With hybrid DFT (HSE06), we obtain for trigonal BiCuSe₂ (P3m1, no. 156) a calculated VBM–CBM gap of 0.80 eV.
With GW (G₀W₀@r2SCAN), we obtain for baddeleyite-type niobium oxynitride (P2₁/c, no. 14) a calculated VBM–CBM gap of 2.48 eV. Measurements on NbON (P21/c) find an optical gap of 2.1 eV (at an unstated temperature, on a film).